{"formula": "orthorhombic Cu2 Ge1 S3", "sg": "#44", "xc": "r²SCAN+SOC", "density of states within about 0.2 eV of the Fermi level [states/eV per atom]": 0.063}
{"formula": "tetragonal Ti2 W1", "sg": "#139", "case": "+3% biaxial strain in the (001) plane, other dimensions held", "xc": "EAM (force field)", "lowest optical phonon at the zone centre (negative if imaginary) [cm⁻¹]": 167.4}
{"formula": "tetragonal In1 Sn1", "sg": "#123", "case": "at 2 GPa", "xc": "HSE06", "volume [Å³ per atom]": 26.1}
{"formula": "HgMg3S2Se2", "sg": "Pmm2", "xc": "PBEsol", "elastic Debye temperature [K]": 224.0}
{"formula": "Fe2Co3Ge", "sg": "P-3m1", "xc": "PBEsol+SOC", "net moment [μB per atom]": 1.67}
{"formula": "CBrN", "sg": "Pmmn", "case": "at 4 GPa", "xc": "PET-OMat-S+D3(BJ) (machine-learned potential)", "remark": "without LO-TO splitting", "top optical phonon [cm⁻¹]": 2235, "measured": "CBrN (Pmmn) at ambient pressure: highest zone-centre phonon 2190 cm⁻¹ (polycrystal, 78 K, Raman)"}
{"formula": "rhombohedral Ni3 Y2 Zn1", "sg": "#166", "xc": "vdW-DF-C09", "energy of formation [eV per atom]": -0.43}
{"formula": "LiMgPtSb", "sg": "F-43m", "xc": "PBEsol", "energy of formation [eV per atom]": -0.62}
{"formula": "tetragonal Cu1 Ti1 Y1", "sg": "#129", "case": "on the lattice of YScCu", "xc": "LDA", "net moment [μB per atom]": 0.00}
{"formula": "orthorhombic Al2 Ir3 Mn3 Ta3 Tl1", "sg": "#44", "case": "-0.75% biaxial strain in the (001) plane", "xc": "r²SCAN+rVV10+SOC", "volume [Å³ per atom]": 14.4}
{"formula": "triclinic Ge1 O4 Sn3", "sg": "#1", "xc": "HSE06", "remark": "doubtful: it includes the strain energy of another functional's geometry", "energy of mixing from GeO and SnO in the Pca21 structure [meV/atom]": -6.191}
{"formula": "delafossite PdCoO2", "case": "-0.75% uniaxial strain along [1-100]", "xc": "PBEsol", "volume [Å³ per atom]": 10.0}
{"formula": "LiK2BiI6", "sg": "R3", "xc": "WC", "lowest optical phonon at the zone centre (negative if imaginary) [cm⁻¹]": 23.75}
{"formula": "AcHgO6I", "sg": "P312", "case": "+3% biaxial strain in the (10-10) plane, other dimensions held", "xc": "r²SCAN+rVV10", "energy relative to the unstrained cell [meV/atom]": 19.08, "mean in-plane stress, positive in tension [GPa]": 6.138}
{"formula": "rhombohedral C1 In1 O1 Sc1", "sg": "#166", "xc": "HSE06", "volume [Å³ per atom]": 13.8}
{"formula": "cubic Rh3 V1", "sg": "#221", "xc": "MS1", "volume [Å³ per atom]": 13.4, "measured": "volume 13.66 Å³/atom (diffraction)"}